Computed values

ordered GeS$_{0.5}$Te$_{0.5}$ (Pmc2$_{1}$) was studied in HSE06, where its computed band gap equals 1.04 eV. the Pt$_{2}$Pd$_{8}$Bi(100) surface (C2/m) (13.8 Å thick) was studied in r2SCAN, where its surface energy equals 2.02 J/m2. Within r²SCAN+rVV10, the CoPt$_{2}$Ni$_{2}$Si$_{4}$(11-20) surface (P3m1) (7.8 Å thick) is found to have a density of states within about 0.2 eV of the Fermi level of 0.592 states/eV per atom. La$_{2}$Mn$_{2}$Rh$_{3}$B$_{4}$ (Fmmm) was studied in PBEsol, where its volume equals 13.6 Å³/atom. the SrGa$_{5}$(11-20) surface (P6/mmm) (6.8 Å thick) was studied in HSEsol (remark: doubtful: it includes the strain energy of another functional's geometry), where its surface energy equals 0.66 J/m2. Ti$_{3}$Cr$_{3}$Si$_{2}$ (R32) was studied in MACE-MPA-0 (machine-learned potential), where its bulk modulus equals 185 GPa. P incorporated on the Se sublattice (P$_{Se}$) (site 3 of 3) in ZrMoSe$_{3}$Te (P3m1) (1 out of 12) was studied in HSE06 (remark: doubtful: it includes the strain energy of another functional's geometry), where its substitution energy equals 1.48 eV. the RbKAuAs(110) surface (Ama2) (9.7 Å thick) was studied in r2SCAN, where its electron affinity equals 1.26 eV. Mg$_{2}$CdZn$_{2}$Te$_{5}$ (I-4m2) was studied in AM05 (remark: doubtful: it includes the strain energy of another functional's geometry), where its formation energy equals -0.49 eV/atom. N incorporated on the O sublattice (N$_{O}$) (next to 3 Mg and 1 Zn) in ordered Mg$_{0.5}$Zn$_{0.5}$O (Pmc2$_{1}$) (1 out of 16) was studied in DD-RSH-CAM (remark: doubtful), where its computed widest gap near the Fermi level equals 4.074 eV. Experimentally, Mg0.5Zn0.5O (alloy) has a band gap of 4.5 eV (film). A neutral H interstitial in Sr2CuSi (R3m) (28-atom cell) was studied in r2SCAN, where its largest shift of a host atom equals 0.100 Å. AgCu$_{3}$Al$_{3}$ (R3m) was studied in EAM (force field), where its bulk modulus equals 97 GPa. Within EAM (force field), Ni2PtAgCu4 (Pmm2) is found to have a transverse speed of sound in a polycrystal of 1.794 km/s and an elastic Debye temperature of 258.6 K. Within r2SCAN, Zr2PbC (P63/mmc) is found to have a lattice constant a of 3.408 Å and a lattice constant c of 14.85 Å. When it is measured, a = 3.384 Å (powder). Within PBEsol, CaIn$_{2}$S$_{4}$ (I422) is found to have a volume of 23.6 Å³/atom. In the lab, CaIn2S4 (Fd-3m) shows a volume of 22.33 Å³/atom (diffraction). LaCu$_{2}$InO$_{4}$ (P-3m1) was studied in MACE-MPA-0 (machine-learned potential), where its elastic constant C44 equals 16.24 GPa, its Poisson's ratio (Hill average) equals 0.382, its longitudinal speed of sound in a polycrystal equals 5.048 km/s, its transverse speed of sound in a polycrystal equals 2.210 km/s and its elastic Debye temperature equals 291.4 K. CaSnZnCdO4 (Pm) was studied in r²SCAN+rVV10 (remark: doubtful: it includes the strain energy of another functional's geometry), where its energy of mixing from CaSnZn2O4 and CaSnCd2O4 in the Pmm2 structure equals -39.13 meV/atom. Within LDA, CsRbLi$_{2}$Br$_{4}$ (Imm2) is found to have an electron effective mass of 0.35 m_e. Within PBEsol, a neutral Pd vacancy (V$_{Pd}$) (11-fold site) in PtPdSi (Cm) (27-atom supercell, elemental reference states) is found to have a formation energy of 1.30 eV. Sc incorporated on the Hf sublattice (Sc$_{Hf}$) (16-fold site) in HfCr$_{3}$ (C2/m) (1 out of 9) was studied in PET-OMat-S (machine-learned potential), where its substitution energy equals 0.70 eV. Within HISS+SOC, the Y$_{2}$IrSi$_{2}$(100) surface (P4/mbm) (6.4 Å thick) is found to have a density of states within about 0.2 eV of the Fermi level of 0.618 states/eV per atom. the Y$_{2}$HfN$_{3}$(001) surface (I4/mmm) (14.1 Å thick) was studied in r²SCAN+SOC, where its computed band gap equals 0.00 eV. Within PBEsol+DMFT, Hf incorporated on the Y sublattice (Hf$_{Y}$) in YFeIn$_{5}$ (Pmmm) (1 out of 4) is found to have a largest lasting moment of a d shell in the paramagnet of 0.980 μB and a largest instantaneous moment of a d shell of 1.967 μB. Within r2SCAN, the Zr$_{2}$IrPtSi$_{2}$(100) surface (Pmn2$_{1}$) (5.8 Å thick) is found to have a mean distance to the nearest neighbour of 2.498 Å, a distance between the film's outermost nuclei of 4.303 Å and a shortest distance between two atoms of 2.302 Å. Within r2SCAN, Y$_{2}$N (R-3m) is found to have a volume of 21.0 Å³/atom. Bi substituting for Se (next to 3 Li, 2 Mn and 1 Sc) in Li2ScMnSe4 (P2/m) (1 in 16) was studied in HSE06, where its density of states within about 0.4 eV of the Fermi level equals 0.128 states/eV per atom, its spin polarisation near the Fermi level equals 74.18 %, its net spin moment of the cell equals 15 μB and its largest spin moment on one atom equals 4.416 μB. Within PBEsol, the SrLaO$_{4}$(010) surface (Cm) (4.1 Å thick) is found to have a surface energy of 0.74 J/m2. A (001) thin film of Ti$_{3}$Ni (thickness t ≈ 8 Å) was studied in v2-sregTM, where its work function equals 4.13 eV. Within r2SCAN, CoAgAl$_{3}$ (P3m1) is found to have a lattice constant a of 4.139 Å and a lattice constant c of 5.126 Å. HfTiSnSe3S3 (Cm) was studied in GAM, where its hole mass (harmonic mean over directions) equals 0.397 m_e. Cu$_{4}$C$_{4}$N$_{4}$SeS$_{3}$ (R3m) was studied in PET-OMat-S (machine-learned potential), where its volume equals 18.1 Å³/atom. Within DD-RSH-CAM, I substituting for Te in Cu3NbS2Te2 (Cmm2) (1 in 8) (remark: doubtful) is found to have a computed widest gap near the Fermi level of 1.002 eV.